crystal; symmetry; system; functional; calculated lowest direct band-gap energy E_dir [eV]; experiment
GaInAsBi; P3m1; (112̄0)-oriented surface, 4.3 Å slab; HSE03; 1.808; -
rock-salt CaO; Fm-3m; (110) surface, 13.7 Å film; PBE0@PBE; 4.351; bulk CaO (NaCl type, Fm-3m): smallest direct gap = 6.88 eV (single crystal, 2 K, direct gap at X point)
TaNbO₅; P2₁/m; (010)-oriented surface, 3.8 Å slab; HSE06@PBE; 4.785; -
ScCuS₂; P3m1; -; PW91; 1.476; smallest direct gap = 2.3 eV (optical absorption)
t-ZrO₂; -; (100)-oriented surface, 7.2 Å slab; HSE06; 5.146; ZrO2 (tetragonal, P42/nmc): smallest direct gap = 5.87 eV (film, nanostructure, 5 nm layers in Al2O3 nanolaminate, Al2O3 absorption subtracted, optical transmission and reflection)
InS; C2/m; two-dimensional (2D) nanosheet, 5L; HSE03; 1.923; bulk InS (Pnnm): smallest direct gap = 2.45 eV (single crystal, 290 K, electroreflectance)
1T-HfSe2; P-3m1; -; LDA; 1.308; smallest direct gap = 2.02 eV (1T, reflectivity)
tetradymite-type Sb₂SeTe₂; R3̄m; two-dimensional (2D) nanosheet, 1 monolayer; HSE06; 1.252; bulk Sb2SeTe2 (R-3m): band gap = 0.34 eV (296 K, optical transmission)
Bi3SbTe6; Pm; sheet, 2 layers; HSE06@PBE; 0.796; -
KNa₂AuO₂; Pnnm; (001)-oriented surface, 7.9 Å slab; HSE06@PBE; 2.549; -
β-Ge₃N₄; -; (0001)-oriented surface, 7.8 Å slab; HSE06; 1.803; -
HfZrO₄; P4̄2₁m; (001)-oriented surface, 6.4 Å slab; r2SCAN; 4.588; -
monoclinic InGaO₃; C2/m; (100)-oriented surface, 19.1 Å slab; PBE+D3(BJ); 1.735; bulk InGaO3 (β-Ga2O3 type, C2/m): band gap = 3.3 eV (approximate)
GaAl₄As₄Sb; R3m; -; PBEsol; 0.634; -
GaBNP; R3m; -; HSE06@PBE; 1.532; -
InGaPAs; R3m; (112̄0)-oriented surface, 8.3 Å slab; HSE06@PBE; 1.787; -
2H-SiC; -; -; HSEsol; 5.008; SiC (3C, F-43m): smallest direct gap = 6.0 eV (298 K)
Sc₂GaN₃; P3̄m1; (101̄0)-oriented surface, 5.5 Å slab; PBE; 2.155; -
LiBaBi; P6̄2m; -; LDA; 0.574; -
YNbO₄; P2/c; (001)-oriented surface, 10.5 Å slab; PW91; 3.531; bulk YNbO4 (C2/c): band gap = 4.1 eV (powder, absorption edge and luminescence excitation)
MgZnO₂; P3m1; (112̄0)-oriented surface, 6.5 Å slab; HSE06@PBE; 4.002; MgZnO2 (alloy, P63mc): band gap = 4.5 eV (film)
In3Al2AsSb4; R3m; (11-20) surface, 4.4 Å film; PBEsol; 1.377; -
InGaZnO4; R3m; (11-20) surface, 4.9 Å film; PBE; 1.327; bulk InGaZnO4 (R-3m): band gap = 3.27 eV (powder, optical gap)
zinc-blende CdS; F4̄3m; (110)-oriented surface, 6.2 Å slab; SCAN; 2.107; bulk CdS (F-43m): band gap = 2.5 eV